hexagonal-diamond Ge, biaxial ε_∥ = +0.8%, (0001) plane by PET-OMat-S (machine-learned potential) => V/N 24.3 Å^3/atom; vs observed: unstrained Ge (Fd-3m): volume 22.63 Å³/atom (diffraction)
Sn3InBa2 (space group #8) by HSE06 (remark: doubtful: it relaxed to a cell whose proportions differ from the given one's by over 8%) => V/N 34.2 Å^3/atom
MoZrC2 (space group #194) by HSE06 => V/N 11.2 Å^3/atom
hexagonal La2O3 by r2SCAN => V/N 16.4 Å^3/atom; vs observed: La2O3 (Ia-3): volume 18.62 Å³/atom (diffraction)
Ti3ZrC4 (space group #65) by SOGGA => V/N 10.6 Å^3/atom
SrCaAg2Ga2 (space group P-3m1) by rev-vdW-DF2 => V/N 24.0 Å^3/atom
AlInLa2 (space group #123) by WC => V/N 28.6 Å^3/atom
ZnPd2Sc (space group #123) by r2SCAN => V/N 15.7 Å^3/atom
CsCl-type PdLu by PET-OMAD-S (machine-learned potential) => V/N 19.6 Å^3/atom; vs observed: volume 19.91 Å³/atom (diffraction)
Ga5CuY (space group #123) by r2SCAN => V/N 17.9 Å^3/atom
Cd2Zn5S5Te2 (space group R3m) by Stillinger-Weber (force field) => V/N 23.7 Å^3/atom
Pd2ScMg2 (space group #12) by WC => V/N 17.3 Å^3/atom
CsHI2 (space group #140) by PBEsol => V/N 40.6 Å^3/atom
HfWSi (space group Pnma) by HISS => V/N 16.3 Å^3/atom
La2Cu2GeSn (space group #187) by r2SCAN => V/N 23.6 Å^3/atom
Al5GaN6 (space group #157) by r2SCAN-L => V/N 10.6 Å^3/atom
TiNBr (space group #166) by r2SCAN+D3(BJ) => V/N 16.1 Å^3/atom; vs observed: TiNBr (Pmmn): volume 18.26 Å³/atom (diffraction)
NbPO5 (space group P4/nmm), +1.6% biaxial strain in the (100) plane by PBEsol => V/N 12.4 Å^3/atom; vs observed: unstrained NbPO5 (P4/n): volume 11.97 Å³/atom (298 K, diffraction)
Ta2AgGa5 (space group P4/mmm) by PBEsol => V/N 16.0 Å^3/atom
SrBa2As2 (space group #164) by HSE06 => V/N 36.5 Å^3/atom
Cu2ZnCl4 (space group I-42m) by HSE06 => V/N 23.0 Å^3/atom
Al2In3As5 (space group #160), +1.5% [0001] uniaxial strain by vdW-DF3-opt1 => V/N 26.5 Å^3/atom
CuAuCdGeTe4 (space group I-4) by PET-OMAD-S (machine-learned potential) => V/N 29.5 Å^3/atom
Ga3YN4 (space group #121) by PBEsol => V/N 12.8 Å^3/atom